Simulation summary

## scheelite-type CaMoO4 (I41/a)
DFT-HSE06 results
calculated band-gap energy: 5.0 eV
expt.: band gap 4.76 eV (single crystal, optical absorption edge)

## AlGa2MgZn4 (C2/m, monoclinic), superlattice period 2 + 2
DFT-r2SCAN results
average volume per atom: 16 Å^3/atom

## CaMg2Sb2 (I4/mmm, tetragonal)
DFT-r2SCAN results
calculated density: 3.922 g/cm3
average distance from each atom to its closest neighbor: 3.009 Å
cell length a: 4.411 Å
lattice constant c: 14.46 Å
mean separation ⟨d⟩ between calcium and its 8 closest neighbors: 3.596 Å
expt.: CaMg2Sb2 (Al2CaSi2 type, P-3m1): density 3.95 g/cm³ (direct density measurement)

## BaGePdRuSi (C222, orthorhombic), superlattice period 2 + 2
DFT-PBEsol results
R at 589 nm: 46.80 %
index of refraction n for 589 nm light: 3.001
extinction coefficient k at 589 nm: 2.561
index of refraction n for 193 nm light: 1.777
extinction coefficient k at 193 nm: 1.611